1. BiNiO(AsO4) (P-1): derived from displacements and Berry phases for the dielectric response (r²SCAN+U) mean frequency of the polar vibrations 152 cm⁻¹
2. Hf-Cu compound HfCu2 (Imma): r²SCAN density 11.43 g/cm³, energy above competing phases 42 meV/atom, cohesive energy 4.86 eV/atom, states at Fermi level 0.47 per eV per atom
3. ZnMoN2 (zinc molybdenum nitride) (P6_3mc): r²SCAN bulk modulus 256 GPa
4. Li2SiSe3 (Cc): r²SCAN+rVV10 lattice thermal conductivity in its best direction at 300 K by the Boltzmann equation in r2SCAN 4.49 W/(m K)
5. MnP-type PtGe: anisotropic Eliashberg theory in r²SCAN superconducting temperature by anisotropic Eliashberg theory in r2SCAN 0.1 K; vs measured: superconducting temperature 0.4 K
6. ScHfN (scandium hafnium nitride) (P3m1), (10-12) slab: r²SCAN surface energy 1.70 J/m2
7. Hf3ZrN2 (Pm), (10-1) surface: r²SCAN surface energy 2.33 J/m2
8. Na2BaSi2O6 (P2_1), temperature: 300, mass of: Ba, mass: 23.0: Boltzmann equation in r²SCAN, with Ba's mass set to 23 mean lattice thermal conductivity at 300 K by the Boltzmann equation in r2SCAN, with one element's mass changed 1.73 W/(m K), lattice thermal conductivity in its best direction at 300 K by the Boltzmann equation in r2SCAN, with one element's mass changed 2.50 W/(m K), lattice thermal conductivity in its worst direction at 300 K by the Boltzmann equation in r2SCAN, with one element's mass changed 1.15 W/(m K), ratio of the best direction's lattice thermal conductivity to the worst's at 300 K by the Boltzmann equation in r2SCAN, with one element's mass changed 2.18, mean lattice thermal conductivity with one isotope of each element at 300 K by the Boltzmann equation in r2SCAN, with one element's mass changed 1.73 W/(m K), mean width of the phonons, as a share of their frequency, at 300 K by the Boltzmann equation in r2SCAN, with one element's mass changed 4.04 %
9. BaGe7N10 (Pc): r²SCAN volume 13.9 Å³/atom
10. MgSnN2 (magnesium tin nitride) (Pna2_1), (210) slab: r²SCAN+rVV10 (remark: may be polar) surface energy 2.06 J/m2
11. ordered MgSe0.8S0.2 (Immm): r²SCAN shear modulus 48 GPa, Young's modulus 117 GPa
12. ThMn2Ge2 (thorium manganese germanide) (I4/mmm): r²SCAN computed band gap 0.00 eV
13. Ba4Bi3 (I-43d), (211) surface: r²SCAN+rVV10 surface energy 0.60 J/m2
14. Sc3SnB (scandium tin boride) (Pm-3m): r²SCAN net magnetic moment 0.00 μB/atom
15. η-Zr3Zn3O: r²SCAN+rVV10 shear modulus 82 GPa, Young's modulus 204 GPa
16. Sr2PtSi3 (P6/mmm): r²SCAN ratio of the second-greatest to the greatest of the three principal plasma energies 1, share of sunlight that a flat surface absorbs 56 %, transmittance of daylight through a film 10 nm thick 42 %, plasmonic quality −ε1/ε2 at 300 nm 0.22, reflectance at 300 nm 46 %, contrast of the reflectance between polarisations at 300 nm 25 points
17. Ba-Rh-In-Sn compound BaRhIn3Sn (Pmma), (101) slab: r²SCAN surface energy 0.69 J/m2
18. Ag2HgSnTe3S (Cm): Boltzmann equation in r²SCAN+rVV10 share of the lattice thermal conductivity that is tunnelling between modes at 300 K by the Boltzmann equation in r2SCAN 23.94 %, ratio of the best direction's lattice thermal conductivity to the worst's at 300 K by the Boltzmann equation in r2SCAN 1.14, lattice thermal conductivity in its worst direction at 300 K by the Boltzmann equation in r2SCAN 0.36 W/(m K), mean width of the phonons, as a share of their frequency, at 300 K by the Boltzmann equation in r2SCAN 7.67 %, mean lattice thermal conductivity at 300 K by the Boltzmann equation in r2SCAN 0.39 W/(m K)
19. ZrSnO4 (zirconium tin oxide) (P2/c), bands: hse06, direction: fastest, kelvin: 300, field: 100, length: 50: ensemble Monte Carlo (on r²SCAN's valleys corrected by HSE06) (remark: with couplings borrowed from higher states) maximum drift velocity of electrons 1.299 10⁷ cm/s, field at which electrons reach 90% of their maximum velocity 950 kV/cm, drift velocity of electrons at 100 kV/cm 0.41 10⁷ cm/s, mean energy of electrons at 100 kV/cm 0.046 eV, mean velocity of electrons over their first 50 nm at 100 kV/cm 0.40 10⁷ cm/s, electron mobility along the field by Monte Carlo 53 cm²/(V s)
20. ZnIn2SnP4 (zinc indium tin phosphide) (I-42m): strained cells' levels (r²SCAN, without spin-orbit coupling) electrons' deformation potential 6.0 eV
21. AgCd2AlS4 (silver cadmium aluminum sulfide) (Pmn2_1), temperature: 300: r²SCAN lattice thermal conductivity in its best direction at 300 K by the Boltzmann equation in r2SCAN 1.91 W/(m K), mean lattice thermal conductivity with one isotope of each element at 300 K by the Boltzmann equation in r2SCAN 1.80 W/(m K), share of the heat-carrying phonons' scattering that is by four-phonon collisions at 300 K by the Boltzmann equation in r2SCAN 24.8 %, free path beyond which half of the heat is carried at 300 K by the Boltzmann equation in r2SCAN 95.1 nm, lattice thermal conductivity along a at 300 K by the Boltzmann equation in r2SCAN 1.91 W/(m K), lattice thermal conductivity along b at 300 K by the Boltzmann equation in r2SCAN 1.59 W/(m K)
22. (10-10) hexagonal CaAl2O4 surface: r²SCAN surface energy 1.65 J/m2
23. 9R-BaGeO3 (R-3m): r²SCAN volume 13.1 Å³/atom
24. GaSiO3 (I4_1/a): r²SCANh volume 15.7 Å³/atom
25. 14H-SiC (P3m1): r²SCAN shear modulus 203 GPa, Young's modulus 469 GPa; vs measured: SiC (phase not stated): shear modulus 179 GPa (298 K); SiC (α (6H), P63mc): Young's modulus 450 GPa
26. chalcopyrite CdSiAs2 (I-42d): r²SCAN density 5.04 g/cm³, energy above competing phases -48 meV/atom, cohesive energy 3.07 eV/atom; vs measured: density 5.117 g/cm³ (chalcopyrite, X-ray)
27. Rh6Sn4B (P63/mmc), (20-21) surface: r²SCAN surface energy 1.46 J/m2
28. MnSnF6 (manganese tin fluoride) (R-3): HSE06 (remark: the magnetic order is undecided) largest atomic moment 4.29 μB, magnetisation 0.00 T
29. LaY3Pt3Ag (Pmm2): r²SCAN volume 23.5 Å³/atom
30. tetragonal CuCr2O4 (I4_1/amd), temperature: 300: HSE06 share of the heat-carrying phonons' scattering that is by four-phonon collisions at 300 K by the Boltzmann equation in HSE06 7.0 %, free path beyond which half of the heat is carried at 300 K by the Boltzmann equation in HSE06 17.6 nm
31. Sm8Sb3O8 (C2/m), (20-5) surface: r²SCAN work function 3.10 eV
32. Zn2GeS4 (I-4), temperature: 300: Boltzmann equation in PET-MAD, on a structure that the potential relaxed and DFT didn't mean lattice thermal conductivity at 300 K by the Boltzmann equation in a learned potential 10.73 W/(m K), lattice thermal conductivity in its best direction at 300 K by the Boltzmann equation in a learned potential 10.82 W/(m K), lattice thermal conductivity in its worst direction at 300 K by the Boltzmann equation in a learned potential 10.54 W/(m K), ratio of the best direction's lattice thermal conductivity to the worst's at 300 K by the Boltzmann equation in a learned potential 1.03, mean lattice thermal conductivity with one isotope of each element at 300 K by the Boltzmann equation in a learned potential 11.25 W/(m K), mean width of the phonons, as a share of their frequency, at 300 K by the Boltzmann equation in a learned potential 1.00 %